First-principles data

formula	space group	theory	computed VBM–CBM gap [eV]	lab value
KLiZnS2	I-4m2, tetragonal	HSE06 hybrid DFT	3.74	-
Sr3CaSiI4	C2/m	HSE06 hybrid DFT	0.86	-
Pb2MgO2Cl2	I4/mmm	HSE06 hybrid DFT	3.03	-
LaTiO3Br	C2/m, monoclinic	r2SCANh	4.36	-
BeF2	P61	r2SCAN meta-GGA	9.03	-
Ra2TiPoO6	I4mm, tetragonal	r2SCANh	3.74	-
Mg2Co5NiC2	P4/mmm	r2SCAN meta-GGA	0.00	-
TaO(BO3)	Pmma, orthorhombic	HSE06 hybrid DFT	4.64	-
NbBr4	Cc, monoclinic	r2SCAN+rVV10	0.57	-
Na3Fe2S4	C2/c, monoclinic	r2SCAN meta-GGA	1.20	-
Bi2O3	Pnma, orthorhombic	HSE06 hybrid DFT	3.06	Bi2O3 (P21/c): optical gap = 2.79 eV (at an unstated temperature, by diffuse reflectance, on a powder of microrods)
CsLaCdTe3	Cmcm, orthorhombic	DFT (PBE)	1.73	-
LiBaP3O9	R3	HSE06 hybrid DFT	7.28	-
AgAsP2S6	Pc, monoclinic	HSE06 hybrid DFT	2.66	-
IrSi3P3	Cm	DFT (PBE)	1.28	smallest direct gap = 1.8 eV (powder, diffuse reflectance)
Cs2CuTaS4	C2, monoclinic	an optimally tuned hybrid with spin-orbit coupling	3.95	-
KPt4BeAs2	P4/mmm, tetragonal	r2SCAN meta-GGA	0.00	-
Li2Cl3	C2/m, monoclinic	r2SCAN meta-GGA	3.25	-
K2LiRh	Fm-3m, cubic	r2SCAN meta-GGA	0.00	-
Cs2Te	Fm-3m, cubic	DD-r2SCANH with spin-orbit coupling	3.43	Cs2Te (Pnma): band gap = 3.3 eV
Na3Cr3TiO8	R-3m, rhombohedral	r2SCAN+U	2.69	-
MgS2O7	P-1, triclinic	r2SCAN meta-GGA	6.62	-
LiCuP2N4	I-4, tetragonal	HSE06 hybrid DFT	3.25	-
AgAuBr4	C2/c, monoclinic	HSE06 hybrid DFT	1.34	-